Calculations on In2Cu4TiMg in P4/mmm with HSEsol yield a lowest zone-centre optic mode frequency (negative when imaginary) of 55.48 cm-1. With LDA, we obtain for Cd4S2SeTe in I-42m a lowest zone-centre optic mode frequency (negative when imaginary) of 43.50 cm-1. Calculations on ZrLuF6 in Fm-3m with PBEsol yield a lowest zone-centre optic mode frequency (negative when imaginary) of 56.47 cm-1. With r2SCAN, we obtain for Cd3Zn2SSe4 in R3m a lowest zone-centre optic mode frequency (negative when imaginary) of 25.50 cm-1. With r2SCAN, we obtain for CsYS2 in P63/mmc a lowest zone-centre optic mode frequency (negative when imaginary) of 44.67 cm-1. With r2SCAN+D3(BJ), we obtain for ZnCuCa2 in R3m a lowest zone-centre optic mode frequency (negative when imaginary) of 112.0 cm-1. When TiO2 (I41/amd) is measured, the thermal conductivity is 13.9 W/(m K) (film, 345 nm, in the basal plane, 295 K, beam-offset time-domain thermoreflectance) and the thermal conductivity is 4.3 W/(m K) (film, 345 nm, along c, 295 K, time-domain thermoreflectance). When TiO2 (anatase, I41/amd) is measured, the thermal conductivity is 5.7 W/(m K) (300 nm polycrystalline sputtered film, through-thickness, electrical conductivity below 3 S/m, pulsed light heating thermoreflectance). With PBEsol, we obtain for anatase TiO2 in I41/amd a lowest zone-centre optic mode frequency (negative when imaginary) of 139.6 cm-1, a direction-averaged lattice contribution to the thermal conductivity at 300 K of 9.788 W/(m·K), a κ_lat ⊥ c at 300 K of 11.91 W/(m·K), a κph ∥ c at 300 K of 5.543 W/(m·K) and an average κL at 300 K (isotopically pure) of 9.820 W/(m·K). With PBEsol, we obtain for In7N3As3Sb in Imm2 a lowest zone-centre optic mode frequency (negative when imaginary) of 24.16 cm-1. With rev-vdW-DF2, we obtain for ThSi2-type YSi2 in I41/amd a lowest zone-centre optic mode frequency (negative when imaginary) of 94.27 cm-1. With HSE06, we obtain for LuTeF in R-3m a lowest zone-centre optic mode frequency (negative when imaginary) of 18.14 cm-1. Calculations on In5N4P in R3m (under uniaxial strain of -2.25% in the [0001] direction, other dimensions fixed) with PET-OMat-S (machine-learned potential) yield a lowest zone-centre optic mode frequency (negative when imaginary) of 36.25 cm-1. With r2SCAN, we obtain for CsKAs2O4 in C2 (on the lattice of CsKSb2O4) a lowest zone-centre optic mode frequency (negative when imaginary) of -158.0 cm-1, a mean clamped-ion dielectric constant of 2.962 and an orientationally averaged refractive index in the long-wavelength limit of 1.721.